According to HSE06, GeSi6C in P3m1 (on the lattice of SnSi6C) has a calculated bandgap energy of 0.00 eV.

According to CAM-B3LYP, beta-Ge3N4 in P63/m has a calculated bandgap energy of 6.97 eV.

At the BEEF-vdW level, Ba2SrZn in Cmm2 shows a calculated bandgap energy of 0.00 eV.

At the GAM level, Sr4BiTe2Br in I4/mmm shows a calculated bandgap energy of 1.00 eV.

According to HSE06, NbIrCo2 in No. 123 ((110) plane strained biaxially by +1.6%) has a calculated bandgap energy of 0.00 eV.

At the HISS level, Ta3NbHf2C6 in No. 156 shows a calculated bandgap energy of 0.00 eV.

At the LDA (VWN) level, L12 Ni3Ge in No. 221 shows a calculated bandgap energy of 0.00 eV.

According to BEEF-vdW, Zr2SiAsTe2 in P-4m2 (+2.25% biaxial strain in the (001) plane, other dimensions held) has a calculated bandgap energy of 0.00 eV.

According to DD-r²SCANH+SOC, CaSbO2Cl in No. 11 ((001) plane strained biaxially by -1%) has a calculated bandgap energy of 5.46 eV.

At the HSE06 level, AuB3 in No. 187 shows a calculated bandgap energy of 0.00 eV.

According to PBEsol, AgAlSe2 in P3m1 (-0.5% biaxial strain in the (0001) plane) has a calculated bandgap energy of 0.86 eV. Experimentally, unstrained AgAlSe2 (I-42d) has a band gap of 2.7 eV (powder, diffuse reflectance).

At the HSE06 level, RbKBaSnI6 in No. 146 shows a calculated bandgap energy of 3.58 eV.

At the HSE12 level, Pt5Au in No. 123 ((001) plane strained biaxially by -2.4%) shows a calculated bandgap energy of 0.00 eV.

At the DD-PBE0 level, RbSc2F7 in No. 65 shows a calculated bandgap energy of 11.49 eV.

According to PBEsol+D3(BJ), YSeF in No. 186 has a calculated bandgap energy of 2.34 eV.

At the HSE06 level, MgAl2O4 spinel (ε_[111] = -4.5%, uniaxial) shows a calculated bandgap energy of 7.13 eV.

According to HSE06, Mn2OSe in I-42d (on the lattice of Cd2OSe) has a calculated bandgap energy of 0.87 eV.

According to HSE06, Nb5Ga in No. 10 (uniaxially strained by +1.5% along [100], zero transverse strain) has a calculated bandgap energy of 0.00 eV.

According to PBEsol+D3(BJ), Sr6SnPbNF in No. 216 has a calculated bandgap energy of 0.00 eV.

According to HSE03, Al4NAs3 in No. 38 has a calculated bandgap energy of 0.00 eV.

According to HISS+SOC, GePb3 in No. 122 has a calculated bandgap energy of 0.00 eV.

According to HISS, ScAlN2 in No. 10 has a calculated bandgap energy of 2.55 eV.

At the HISS level, ThOsH6 in R-3m shows a calculated bandgap energy of 3.76 eV.

According to HSEsol, ZrSi2N4 in R3m (on the lattice of ZrGe2N4) has a calculated bandgap energy of 2.82 eV.